Computed values

* CoSr₄O₅ (P2₁/m): r2SCAN+U cell volume per atom 16.1 Å3/atom
* TcK₃O₂F₃ (P4/mmm): DFT-r2SCAN cell volume per atom 15.8 Å3/atom
* Co₇Mn₄Si₆ (Im3̄m): DFT-r2SCAN cell volume per atom 11.7 Å3/atom
* AuAgCs₂Cl₆ (C2/c): r2SCAN+rVV10 cell volume per atom 29.2 Å3/atom; vs experimental value: AuAgCs2Cl6 (Fm-3m): volume 28.53 Å³/atom (diffraction)
* AuNaRb₂F₆ (Fm3̄m): DFT-r2SCAN cell volume per atom 16.3 Å3/atom
* Pb2O(SO4) (C2/m): DFT-r2SCAN cell volume per atom 15.7 Å3/atom; vs experimental value: volume 15.39 Å³/atom (diffraction)
* V₂O₃ (P2₁/m): r2SCAN+U cell volume per atom 13.2 Å3/atom; vs experimental value: V2O3 (R-3c): volume 9.91 Å³/atom (diffraction)
* InTl₂Rb₂ (I4/mmm): r2SCAN+rVV10 cell volume per atom 39.4 Å3/atom